compound & space group & system & functional & result & observed \\
\hline
COS & R3m & - & r²SCAN-L & calculated smallest direct gap 5.139 eV & - \\
fergusonite yttrium niobate & C2/c & +3.38% shear, axes [100] and [010] & r²SCANh & calculated smallest direct gap 5.235 eV & unstrained YNbO4 (C2/c): optical gap = 4.1 eV (absorbance spectrum) \\
Nb6Mg3O11 & P-3m1 & - & LC-ωPBE & calculated smallest direct gap 6.805 eV & - \\
Mg3S2Te & P63mc & - & DFT (r2SCAN) & calculated smallest direct gap 2.065 eV & - \\
PbO & P63mc & - & GLLB-SC & calculated smallest direct gap 3.558 eV & PbO (P4/nmm): smallest direct gap = 2.84 eV (300 K, optical absorption) \\
GaIn4N5 & I-4 & - & HSE12 & calculated smallest direct gap 1.256 eV & Ga0.2In0.8N (alloy, P63mc): band gap = 0.98 eV (film, 10 K, photoluminescence) \\
kesterite-type copper zinc silicon sulfide & - & lattice parameters set to Cu2ZnGeS4 values & hybrid DFT (HSE06) & calculated smallest direct gap 2.819 eV; hole mass (harmonic mean over directions) 1.207 m_e; shear modulus (Hill average) 35.71 GPa; Young's modulus (Hill average) 90.89 GPa; elastic constant C11 96.38 GPa; elastic constant C12 48.17 GPa & unstrained Cu2ZnSiS4 (wurtz-stannite, Pmn21): smallest direct gap = 3.32 eV (300 K) \\
TiFe4Si3 & P4/mmm & (001) biaxial strain, ε = -2% & hybrid DFT (HSE06) & calculated smallest direct gap 1.081 eV & - \\